Q: What does DFT (r2SCAN) give for LaMg2Ru (021) in Cmcm?
A: The surface energy per unit area is 0.8 J/m².

Q: What does DFT (r2SCAN) give for RuOF2 in Cc?
A: The magnetic moment per atom is 0.0 Bohr magnetons per atom.

Task: estimate the DFT (r2SCAN) result for CrNb2O3 in P4/mmm.
Answer: V/N 12 A^3/atom

Q: What does r2SCAN+rVV10 give for LiAgSiS3 in Cc?
A: The V/N is 20 A^3/atom.

Q: What does DFT (r2SCAN) give for Sr2MnTiO6 in P63/mmc?
A: The V/N is 12 A^3/atom.

Task: estimate the an estimate of Ce³⁺'s light (r2SCAN+U ΔSCF and a learned potential's force constants) result for Lu3YO6 in R-3.
Answer: estimated ΔE_Stokes(Ce³⁺) 0.26 eV and estimated PL linewidth of each Ce(III) doublet component at T = 300 K 215 meV

Task: estimate the hybrid DFT (HSE06) result for Li3I2Br in Cmc21.
Answer: calculated energy gap 5.5 eV

Task: estimate the DFT (r2SCAN) result for GaCrSiO5 in Pnma.
Answer: calculated density 4.25 g/cm^3, energy relative to competing phases 24 meV/atom and E_coh 5.67 eV atom⁻¹

Q: What does r2SCAN+rVV10 give for the (010) surface of BSCl in Pnma?
A: The surface energy per unit area is 0.2 J/m².

Task: estimate the DFT (r2SCAN) result for bismuth platinate in Fd-3m.
Answer: modulus of elasticity in shear 83 GPa and Young modulus 218 GPa

Task: estimate the DFT (r2SCAN) result for BaZnO2 in P3121 (face: (0 1 2)).
Answer: E_surf of the energetically most favourable (012) termination 0.84 J/m²

Q: What does DFT (r2SCAN) give for KNaLa2Ag(BO3)3 in Ima2?
A: The magnetic moment per atom is 0.0 Bohr magnetons per atom.

As measured, SrSi6N8 (Imm2) has a band gap of 3.6 eV (powder, diffuse reflectance edge).
Q: What does hybrid DFT (HSE06) give for SrSi6N8 in Imm2?
A: The calculated energy gap is 4.5 eV.

Q: What does r2SCAN+U+rVV10 give for Ba2Ca5AgW8O32 in P1?
A: The V/N is 14 A^3/atom.

Q: What does DFT (r2SCAN) give for TiV5W3Ag in P4/nmm?
A: The E_surf for the lowest-energy termination of the most easily formed face is 1.13 J/m² and the work function of the most stable termination of the lowest-energy surface is 4.24 eV.

Task: estimate the DD-RSH-CAM result for Cs2K4SeS2 in P-3m1.
Answer: calculated electronic band gap from the dielectric-dependent range-separated hybrid DD-RSH-CAM 4.40 eV